DFT results

With r2SCAN+rVV10, we obtain for monoclinic GeTe₄Tm₂ [P2/c, No. 13] a mean atomic volume of 31 Å³/atom.

Calculations on triclinic Bi₃InZn₃ [P1̄, No. 2] with r2SCAN+rVV10 yield a mean atomic volume of 25 Å³/atom.

Calculations on cubic CdGeMg [F4̄3m, No. 216] with r2SCAN+rVV10 yield a mean atomic volume of 22 Å³/atom.

With r2SCAN+rVV10, we obtain for monoclinic IrSbScTe₅ [P2₁/m, No. 11] a mean atomic volume of 28 Å³/atom.

With HSE06+D3, we obtain for triclinic C₂₄H₂₀O₂N₈S₁₆ [P1̄, No. 2] a mean atomic volume of 13 Å³/atom.

With r2SCAN, we obtain for LiF [P42/mnm] a mean atomic volume of 10 Å³/atom. In the lab, LiF (Fm-3m) shows a volume of 8.17 Å³/atom (diffraction).

Calculations on CoGa2VTe6 [P3m1] with r2SCAN+rVV10 yield a mean atomic volume of 28 Å³/atom.

With r2SCAN, we obtain for triclinic Cu₂HfO₅ [P1, No. 1] a mean atomic volume of 11 Å³/atom.

With r2SCAN, we obtain for hexagonal AlC₂Cr₂Ta [P6₃/mmc, No. 194] a mean atomic volume of 12 Å³/atom.

Calculations on monoclinic CoSi₂Sn₂ [C2/m, No. 12] with r2SCAN yield a mean atomic volume of 19 Å³/atom.

Calculations on monoclinic CrSi₃ [C2/m, No. 12] with r2SCAN yield a mean atomic volume of 14 Å³/atom.

Calculations on Ir2S3 [Pbcn] (no spin) with r2SCAN+rVV10 yield a mean atomic volume of 16 Å³/atom.

With r2SCAN+U, we obtain for orthorhombic Mg₄MnNi₂O₈ [Pmmn, No. 59] a mean atomic volume of 10 Å³/atom.

With r2SCAN+U, we obtain for Ti2ReO6 [P21/c] a mean atomic volume of 11 Å³/atom.

With r2SCAN, we obtain for K4AgTeS2 [C2] a mean atomic volume of 36 Å³/atom.

Calculations on NiCr2ZrO6 [P21/c] with r2SCAN+U yield a mean atomic volume of 10 Å³/atom.

Calculations on monoclinic CuMgZn₃ [Cm, No. 8] with r2SCAN yield a mean atomic volume of 15 Å³/atom.

Calculations on Ir(NO2)3 [R-3] with r2SCAN yield a mean atomic volume of 11 Å³/atom.

Calculations on monoclinic Bi₃GdO₆ [Cm, No. 8] with r2SCAN+rVV10 yield a mean atomic volume of 17 Å³/atom.

With r2SCAN, we obtain for tetragonal Al₂FeRh [P4/mmm, No. 123] a mean atomic volume of 13 Å³/atom.

Calculations on rhombohedral Ca₁₃O₁₈Zr₆ [R3̄, No. 148] with r2SCAN yield a mean atomic volume of 13 Å³/atom.

Calculations on trigonal CNb₆ [P3̄m1, No. 164] with r2SCAN yield a mean atomic volume of 17 Å³/atom.

With r2SCAN, we obtain for tetragonal Co₂Ga₃ [P4̄c2, No. 116] a mean atomic volume of 14 Å³/atom.

Calculations on triclinic AgGaO₂Sn [P1, No. 1] (no spin) with r2SCAN+rVV10 yield a mean atomic volume of 14 Å³/atom.